r²SCAN gives CsCa2InCl6 (space group R3) a harmonic mean of the directional hole effective masses of 3.206 m₀.
In the lab, Au (P63/mmc) shows a volume of 17.77 Å³/atom (diffraction). r2SCAN+rVV10 predicts that hcp gold (space group No. 194) has a mean atomic volume of 17.3 Å3/atom.
PBEsol gives ordered MgS0.5Se0.5 (space group No. 166) (remark: without LO-TO splitting) a highest-frequency Γ mode without LO–TO splitting of 346 cm⁻¹.
AM05 predicts that HfNiAs (space group No. 194) has a near-Fermi-level density of states (DOS, window half-width ≈ 0.2 eV) of 0.618 states/eV per atom.